compound; symmetry; system; method; remark; result; measured
cubic Mo2RuNb; No. 225; -; DFT (PBE); -; volume 16 Å^3/atom; -
tetragonal GeGa2Se2Te2; No. 119; -; PET-OMat-S (machine-learned potential); without LO-TO splitting; highest optical phonon frequency at Γ 183 cm⁻¹; -
sulvanite VCu3S4; No. 215; -; WC; -; volume 19 Å^3/atom; volume = 19.59 Å³/atom (diffraction)
trigonal Al2Zn; No. 164; -; WC; -; "N(E) within ~0.2 eV of EF 0.354 states/eV per atom; ⟨vF⟩ 12.81 10⁵ m/s"; -
InGe2SbS5; -; sheet, +1.2% biaxial strain in its plane; r2SCAN meta-GGA; -; effective mass of electrons 0.30 m₀; -
monoclinic NbTaO5; No. 11; (001) in-plane biaxial strain of +2.4%; DFT (PBEsol); -; "strain energy Es 22.60 meV/atom; mean in-plane normal stress in the tension-positive convention 10.90 GPa"; -
GaBNAs; P-6m2; at 0.5 GPa; HSEsol; -; calculated smallest valence-to-conduction band gap at the same k-point 0.354 eV; -
ScGa3O6; R3; -; GFN1-xTB (tight binding); -; B0 127 GPa; -